NaGa(NH2)4 (P21/c): theory against experiment

### Volume
| source | value | notes |
|---|---|---|
| lab | 10.40 Å³/atom | diffraction |
| r2SCAN+rVV10 | 9.55 Å³/atom | calculated |